DFT results

AgMgCsS2 (space group #67), (010) in-plane biaxial strain of +3%, no out-of-plane cell relaxation by DFT (r2SCAN) => computed band gap 2.8 eV
ZrSrF6 (space group #149) by DFT (PBEsol) => static permittivity 6
Al2BaPo4 (space group #97) by hybrid DFT (HSE06) => mean electron mass 0.27 m_e
tetragonal BaTiO3 (space group P4mm), -2.4% biaxial strain in the (110) plane, other dimensions held by DFT (PBEsol) (remark: without LO-TO splitting) => top optical phonon 511 cm-1; vs lab value: unstrained BaTiO3 (P4mm): highest zone-centre phonon 519 cm⁻¹ (polycrystal, Raman)
ZnCd3Se2Te2 (space group #160) by r²SCAN+SOC => energy of formation -0.6 eV/atom
La2Se2HF (space group P-6m2) by DFT (PBEsol) => mean electronic relative permittivity 7.424, long-wavelength refractive index (mean over directions) 2.725, birefringence (extraordinary less ordinary index) 0.022
Zn4NiSc (space group #187) by DFT (PBEsol) => phonon-limited resistivity at 300 K 36 μΩ cm
ZnAuNd2Si2 (space group #187) by DFT (PBEsol) => density 7.948 g/cm³, mean distance to the nearest neighbour 2.691 Å, lattice constant a 4.251 Å, lattice constant c 8.102 Å, mean distance from the Nd site to its 12 nearest neighbours 3.182 Å
V3TiC2 (space group #156) by SevenNet-0 (machine-learned potential) => energy of formation -0.5 eV/atom
CuAl2-type NiTa2, -2% isotropic strain within the (100) plane by DFT (PBEsol) => computed band gap 0.0 eV; vs lab value: unstrained NiTa2 (C16, I4/mcm): band gap 0 eV (a metal, no gap)
ScAgTe2 (space group #115) by MS2 => computed band gap 1.5 eV
AgCuAu (space group #156) by HSEsol (remark: doubtful) => mean Fermi velocity 13.06 10⁵ m/s